Simulation summary

Q: What does r2SCANh give for BeLi<sub>2</sub>GeO<sub>4</sub> in No. 7?
A: The theoretical energy gap is 6.5 eV.

Task: estimate the r²SCAN result for Co6NiPt in P-6m2.
Answer: theoretical energy gap 0.0 eV

Task: estimate the HSE06 with spin-orbit coupling result for InAuTe<sub>2</sub> in No. 122.
Answer: theoretical energy gap 0.0 eV

As measured, GaCuS2 (chalcopyrite, I-42d) has a band gap of 2.38 eV (298 K).
Task: estimate the HSE result for CuAu-ordered GaCuS<sub>2</sub> in No. 115.
Answer: theoretical energy gap 1.7 eV

Task: estimate the GGA-PBE result for Ti<sub>2</sub>FeO<sub>5</sub> in No. 63.
Answer: theoretical energy gap 0.2 eV

Task: estimate the HSE result for BeLiN in No. 160.
Answer: theoretical energy gap 3.9 eV

Task: estimate the r2SCAN0 result for KBF4 in I41/a.
Answer: theoretical energy gap 11.8 eV

Q: What does r2SCAN+rVV10 give for RuPbO<sub>3</sub> in No. 227?
A: The theoretical energy gap is 0.0 eV.

Q: What does HSE give for UAlBa<sub>2</sub>O<sub>6</sub> in No. 225?
A: The theoretical energy gap is 4.2 eV.

Q: What does GGA-PBE give for MgVO(PO4) in C2/c?
A: The theoretical energy gap is 0.1 eV.

As measured, Th3As4 (I-43d) has a band gap of 0.43 eV (experimental value quoted from the Gmelin handbook).
Q: What does HSE give for Th3As4 in I-43d?
A: The theoretical energy gap is 0.6 eV.

Q: What does r2SCAN+D4 give for (S2Cl2)(POCl3) in P1?
A: The theoretical energy gap is 3.2 eV.

When K2ZnTe2 (Ibam) is measured, the band gap is 3.0 eV (powder, optical).
Q: What does an optimally tuned hybrid with spin-orbit coupling give for K2ZnTe2 in I4/mmm?
A: The theoretical energy gap is 4.4 eV.

Measurements on Na3PS4 (P-421c) find a band gap of 4.05 eV (powder, UV-vis diffuse reflectance).
Task: estimate the HSE result for tetragonal Na3PS4 in P-421c.
Answer: theoretical energy gap 3.4 eV

Q: What does DD-RSH-CAM with spin-orbit coupling give for PbCsBr<sub>3</sub> in No. 63?
A: The theoretical energy gap is 3.6 eV.

As measured, Mo3S4 (Mo6PbS8 type, R-3) has a band gap of 0 eV (a metal, no gap).
Task: estimate the r²SCAN result for Mo<sub>3</sub>S<sub>4</sub> in No. 38.
Answer: theoretical energy gap 0.0 eV